Computed values

As2 Ga5 P3 (space group I4̄m2)
functional: hybrid DFT (HSE06)
calculated smallest direct gap: 1.863 eV
measured: GaP0.6As0.4 (alloy, F-43m): smallest direct gap = 2.16 eV (polycrystal, 1e+17 carriers per cm³, 300 K, electroreflectance)

F1 Ta2 (space group Fmmm)
functional: DFT (PBEsol)
lattice constant a: 3.328 Å
lattice constant b: 4.319 Å
lattice constant c: 13.10 Å
density: 13.44 g/cm³
mean distance to the nearest neighbour: 2.064 Å

As2 Ge2 S1 Te4 (space group Cm)
functional: DFT (LDA)
formation energy: -0.04 eV per atom

Al1 Ga1 (space group C2/m), +1% equibiaxial strain in (001)
functional: DFT (r2SCAN)
lattice constant a: 9.722 Å
lattice constant b: 2.952 Å
lattice constant c: 4.766 Å
density: 4.794 g/cm³
mean distance to the nearest neighbour: 2.794 Å
shortest distance from Al to its first shell of neighbours: 2.794 Å

Mo3 S8 W1 (space group P6̄m2), +0.5% equibiaxial strain in (0001)
functional: PBE0@PBE
calculated smallest direct gap: 2.876 eV

Ta3NbN4 (space group P3m1)
functional: MACE-MPA-0 (machine-learned potential)
formation energy: -0.82 eV per atom

Al1 Ga1 O6 W1 (space group P4̄2₁m), -0.5% equibiaxial strain in (001)
functional: DFT (PBE)
strain normal to the (001) plane: 0.307 %

γ-TiAl (space group P4/mmm), -1.2% biaxial strain in the (100) plane
functional: DFT (LDA)
density of states within about 0.2 eV of the Fermi level: 0.855 states/eV per atom
mean Fermi velocity: 3.875 10⁵ m/s
energy relative to the unstrained cell: 3.033 meV/atom
mean in-plane stress, positive in tension: -2.696 GPa

zirconium germanate (space group I4̄m2), +1.5% equibiaxial strain in (110)
functional: rigid-ion Morse (force field)
remark: doubtful: it relaxed to a cell whose proportions differ from the given one's by over 8%
energy relative to the unstrained cell: 4.814 meV/atom
mean in-plane stress, positive in tension: 4.143 GPa

Al1 Ga2 N3 (space group I4̄m2)
functional: DFT (r2SCAN)
elastic constant C13: 156.1 GPa
elastic constant C33: 288.8 GPa
elastic constant C44: 170.3 GPa
Poisson's ratio (Hill average): 0.254
Vickers hardness (empirical estimate): 17.86 GPa
longitudinal speed of sound in a polycrystal: 8.295 km/s

PbSi4C3Ge2 (space group P3m1)
functional: GFN1-xTB (tight binding)
volume: 16.1 Å³ per atom

Ca1 Co2 O4 Sr1 (space group I4/mmm)
functional: DFT (PBE)
magnetic moment: 0.52 μB per atom

demicheleite-(Br) (bismuth sulfide bromide) (space group Pnma), +3.6% [010] uniaxial strain, lateral dimensions fixed
functional: HSE06@PBE
calculated band gap: 2.53 eV
measured: unstrained BiSBr (SbSI type, Pnma): band gap = 1.88 eV

Ag2 Li1 Mn1 O3 (space group P4₂/mnm)
functional: PBE+U
magnetic moment: 0.00 μB per atom

KLaSn2O6 (space group P4/mmm), +0.8% biaxial strain in the (001) plane
functional: hybrid DFT (HSE06)
calculated band gap: 3.01 eV

Ag6 Al1 Bi1 (space group Pmm2)
functional: DFT (PBE)
longest distance from Al to its first shell of neighbours: 3.267 Å

tungsten disulphide (space group P6₃/mmc), -1.5% [11̄00] uniaxial strain
functional: PBE+D3(BJ)
lowest optical phonon at the zone centre (negative if imaginary): 30.01 cm⁻¹
mean electronic relative permittivity: 11.58
long-wavelength refractive index (mean over directions): 3.402
measured: unstrained WS2 (3R, R3m): electronic permittivity = 6.8 (along c, 77 K, derived from reflectance at 0.83 um, liquid-nitrogen temperature); unstrained WS2 (layered, uniaxial, P63/mmc): refractive index = 2.44 (at 1550 nm, along c, spectroscopic ellipsometry)

Ruddlesden-Popper Sr₂HfO₄, -1% [100] uniaxial strain
functional: DFT (PBE)
volume: 15.4 Å³ per atom

Rb3 Sr1 (space group Pm3̄m)
functional: optB88-vdW
volume: 78.5 Å³ per atom

moncheite (platinum ditelluride)
functional: rev-vdW-DF2
formation energy: -0.38 eV per atom
measured: formation enthalpy = -14 kcal/mol (298 K)

LaYAl2O6 (space group P-3m1)
functional: HSE06@PBE
calculated band gap: 5.02 eV

Mo2 O11 Sb1 Ta1 (space group R3m)
functional: DFT (PBE)
hole mass (harmonic mean over directions): 2.434 m_e

alpha-quartz germania (space group P3₂21)
functional: DFT (PBEsol)
formation energy: -1.66 eV per atom
measured: formation enthalpy = -540.1 kJ/mol (quartz form, 298 K)

Mo1 S4 V1 (space group P6̄m2), -3.6% equibiaxial strain in (0001)
functional: PBE+D3(BJ)
lattice constant a: 3.032 Å
lattice constant c: 11.99 Å
density: 4.788 g/cm³
mean distance to the nearest neighbour: 2.345 Å
shortest distance from S to its first shell of neighbours: 2.313 Å
longest distance from S to its first shell of neighbours: 2.376 Å

Al1 Ga1 In2 O6 (space group R3), at 6 GPa
functional: HSE06@PBE
calculated band gap: 3.97 eV

O6 Ru1 Sr2 Ti1 (space group I4/m)
functional: DFT (r2SCAN)
magnetic moment: 0.20 μB per atom

B2 Fe3 Ni1 (space group Cmcm)
functional: WC
density of states within about 0.4 eV of the Fermi level: 0.789 states/eV per atom
spin polarisation near the Fermi level: -18.09 %
largest spin moment on one atom: 2.002 μB

elpasolite-type Cs₂AgInF₆
functional: DFT (PBEsol)
static dielectric constant: 9.7

TiGeSi4N8 (space group Pm)
functional: GFN1-xTB (tight binding)
hole mass (harmonic mean over directions): 2.141 m_e

S7 Se1 W4 (space group Pm), -1.6% equibiaxial strain in (001)
functional: MACE-MPA-0+D3(BJ) (machine-learned potential)
volume: 17.7 Å³ per atom

Fe9 Ni2 Pt1 (space group P4/mmm), at 10 GPa
functional: DFT (PBEsol)
magnetic moment: 1.29 μB per atom

Cd3 Zn1 (space group Pm3̄m)
functional: TPSS
volume: 19.8 Å³ per atom